First-principles data

Fe1 O6 Ru1 Sc2 in C2/m by DFT-HSE06 → calculated band-gap energy 0.00 eV
Fe3Co2Pd5 in C2/m, +0.8% biaxial strain in the (100) plane by DFT (LDA) → calculated band-gap energy 0.00 eV
C2 Nb1 Ta1 in Pm, on the lattice of TaNbN2 by DFT-PBEsol → calculated band-gap energy 0.00 eV
rock-salt PbS, +1% biaxial strain in the (001) plane by HSE06@PBE → calculated band-gap energy 0.92 eV [measured: unstrained PbS (Fm-3m): band gap 0.41 eV (powder, diffuse reflectance)]
β-quartz GeO2 by LAK → calculated band-gap energy 4.02 eV [measured: GeO2 (rutile, P42/mnm): band gap 4.68 eV]
Ba3 O9 Ti2 Zr1 in P4mm by DFT-r2SCAN → calculated band-gap energy 2.22 eV
Ge1 O8 Si2 Zr1 in C2/m by GW (G0W0@PBE) → calculated band-gap energy 5.03 eV
TaVN2 in P3m1, -3% uniaxial strain along [0001] by TPSS → calculated band-gap energy 0.00 eV
spinel MgSc2S4, on the lattice of MgIn2S4 by HSE03 → calculated band-gap energy 2.45 eV [measured: unstrained MgSc2S4 (Fd-3m): band gap 3.0 eV (powder, 300 K, optical)]
Ge2 Si1 Sn1 in P6_3mc, +0.8% biaxial strain in the (0001) plane by DFT-PBEsol → calculated band-gap energy 0.00 eV
O6 Pb2 Ti1 Zr1 in R3m by vdW-DF-cx → calculated band-gap energy 2.53 eV
Ag3 Li1 S2 in Ibam by PBE0@PBE → calculated band-gap energy 3.08 eV
CsRbFe4As4 in Cmmm by DFT (LDA) → calculated band-gap energy 0.00 eV
Ge2 Si2 Ta1 Ti1 in F222, -1.5% uniaxial strain along [100] by DFT-PBEsol → calculated band-gap energy 0.00 eV
S1 Se1 Zn2 in P3m1, -1% uniaxial strain along [11-20] by HSE06@PBE → calculated band-gap energy 2.36 eV
TaNbAs2 in Imm2, +1% biaxial strain in the (001) plane by optB88-vdW → calculated band-gap energy 0.00 eV